Calculated properties

When beta-SbO<sub>2</sub> (space group C2/c) is calculated with MACE-MPA-0 (machine-learned potential), the V/N is 14 Å3/atom. In the lab, SbO2 (C2/c) shows a volume of 12.66 Å³/atom (diffraction).
When orthorhombic Bi<sub>4</sub>O<sub>4</sub>TeSe (space group Cmmm) is calculated with PBE+D3, the V/N is 20 Å3/atom.
When cubic CdAuSb (space group F-43m) is calculated with PET-OMAD-S (machine-learned potential), the V/N is 23 Å3/atom.
We ran MACE-MPA-0+D3(BJ) (machine-learned potential) on tetragonal Zn<sub>4</sub>CdSe<sub>5</sub> (space group I-4m2) and found that its V/N is 24 Å3/atom.
When monoclinic Ga<sub>3</sub>AlZn<sub>6</sub>O<sub>12</sub> (space group Pm) is calculated with DFT (PBE), the V/N is 11 Å3/atom.
We ran r2SCAN meta-GGA on LiSe (space group P63/mmc) and found that its V/N is 19 Å3/atom.
We ran DFT (PBEsol) on monoclinic GaAlInSbAs<sub>2</sub> (space group C2) and found that its V/N is 26 Å3/atom.
When Hf3ZrTi2C3N3 (space group P31m) is calculated with DFT (PBEsol), the V/N is 11 Å3/atom.